DFT results

WC gives monoclinic C$_4$H$_{14}$I$_2$CoN$_2$O$_6$ [P2$_1$/c, no. 14] (remark: doubtful: it includes the strain energy of another functional's geometry) an E$_{form}$ of -0.7 eV atom⁻¹.

r²SCAN+D3(BJ) gives Cu2Bi2ZrO4Se2 [I4/mmm] an E$_{form}$ of -1.6 eV atom⁻¹.

r2SCAN gives Ir3Sn7 [Im-3m] an E$_{form}$ of -0.3 eV atom⁻¹.

PBEsol gives orthorhombic AlCu$_2$Rh$_2$Ti$_3$ [Pmm2, no. 25] an E$_{form}$ of -0.4 eV atom⁻¹.

PET-OMat-S (machine-learned potential) gives tetragonal Co$_{12}$La [I4/mmm, no. 139] an E$_{form}$ of 0.0 eV atom⁻¹.

GAM predicts that Pb3NiO4 [R-3c] (remark: doubtful: it includes the strain energy of another functional's geometry) has an E$_{form}$ of -0.6 eV atom⁻¹.

PBEsol predicts that FePt4Ni2Pd [Pm] has an E$_{form}$ of -0.1 eV atom⁻¹.

When Pt3Sn (Pm-3m) is measured, the formation enthalpy is -200.8 kJ/mol (298 K, direct calorimetry). OFR2 gives cubic Pt$_3$Sn [Fm-3m, no. 225] an E$_{form}$ of -0.2 eV atom⁻¹.

PBEsol gives hexagonal Ni$_6$ScZn [P-6m2, no. 187] an E$_{form}$ of -0.2 eV atom⁻¹.

r2SCAN gives tetragonal ordered ZnS$_{0.5}$Se$_{0.5}$ [I4$_1$/amd, no. 141] an E$_{form}$ of -0.6 eV atom⁻¹.

LDA gives monoclinic Ta$_2$Te$_9$ [C2/c, no. 15] (remark: doubtful: it includes the strain energy of another functional's geometry) an E$_{form}$ of -0.1 eV atom⁻¹.

PBEsol gives YScAl2N4 [R3m] an E$_{form}$ of -1.5 eV atom⁻¹.

vdW-DF-cx gives OsNi6Cu [P4/mmm] (remark: doubtful: it includes the strain energy of another functional's geometry) an E$_{form}$ of 0.1 eV atom⁻¹.

LDA gives triclinic ordered Cd$_{0.5}$Hg$_{0.25}$Zn$_{0.25}$S [P1, no. 1] (remark: doubtful: it includes the strain energy of another functional's geometry) an E$_{form}$ of -0.6 eV atom⁻¹.

PET-OMat-S (machine-learned potential) predicts that tetragonal Fe$_4$Mn$_5$Rh [P4/mmm, no. 123] has an E$_{form}$ of 0.0 eV atom⁻¹.

SevenNet-l3i5 (machine-learned potential) gives GdNbO4 [C2/c] an E$_{form}$ of -3.1 eV atom⁻¹.

r²SCAN+D3(BJ) predicts that tetragonal CuF$_6$Zr [I4/m, no. 87] has an E$_{form}$ of -3.2 eV atom⁻¹.

rev-vdW-DF2 predicts that trigonal PtSn$_2$Te$_6$ [P-3m1, no. 164] has an E$_{form}$ of -0.2 eV atom⁻¹.

RPA@r²SCAN predicts that cubic AlIrSrTi [F-43m, no. 216] has an E$_{form}$ of -0.1 eV atom⁻¹.

r2SCAN gives orthorhombic Co$_5$Ni$_3$Pd$_2$ [Amm2, no. 38] (remark: doubtful: it includes the strain energy of another functional's geometry) an E$_{form}$ of 0.1 eV atom⁻¹.

LDA gives hexagonal CuGaLa [P6$_3$/mmc, no. 194] an E$_{form}$ of -0.4 eV atom⁻¹.

optB88-vdW predicts that monoclinic Al$_5$IrTa$_2$ [C2/m, no. 12] (remark: doubtful: it includes the strain energy of another functional's geometry) has an E$_{form}$ of -0.3 eV atom⁻¹.

RPA@r²SCAN gives trigonal CaNa$_2$Se$_2$ [P-3m1, no. 164] an E$_{form}$ of -1.7 eV atom⁻¹.

SOGGA gives trigonal Al$_5$As$_4$InSb$_2$ [P3m1, no. 156] an E$_{form}$ of -0.2 eV atom⁻¹.

SevenNet-0 (machine-learned potential) gives trigonal ordered In$_{0.5}$Al$_{0.5}$P$_{0.5}$Sb$_{0.5}$ [P3m1, no. 156] an E$_{form}$ of -0.2 eV atom⁻¹.

r²SCAN+rVV10 gives tetragonal BaRh$_2$Sb$_2$ [I4/mmm, no. 139] (remark: doubtful: it includes the strain energy of another functional's geometry) an E$_{form}$ of -0.8 eV atom⁻¹.

HSE06 gives rhombohedral Be$_2$S$_7$Zn$_5$ [R3m, no. 160] an E$_{form}$ of -1.0 eV atom⁻¹.

PET-OMat-S (machine-learned potential) gives orthorhombic CrNb$_5$ [Cmmm, no. 65] an E$_{form}$ of 0.1 eV atom⁻¹.

PBEsol predicts that HfCu5Au4 [C2/m] has an E$_{form}$ of -0.2 eV atom⁻¹.

Measurements on OV (face-centred cubic, Fm-3m) find a formation enthalpy of -431.8 kJ/mol (298 K). LDA predicts that hexagonal OV [P6$_3$mc, no. 186] (remark: doubtful: it includes the strain energy of another functional's geometry) has an E$_{form}$ of -2.0 eV atom⁻¹.

r2SCAN predicts that trigonal Ag$_4$Au$_5$Sn [P3m1, no. 156] has an E$_{form}$ of 0.1 eV atom⁻¹.

optB88-vdW gives orthorhombic C$_2$PbSi$_7$ [Imm2, no. 44] an E$_{form}$ of 0.3 eV atom⁻¹.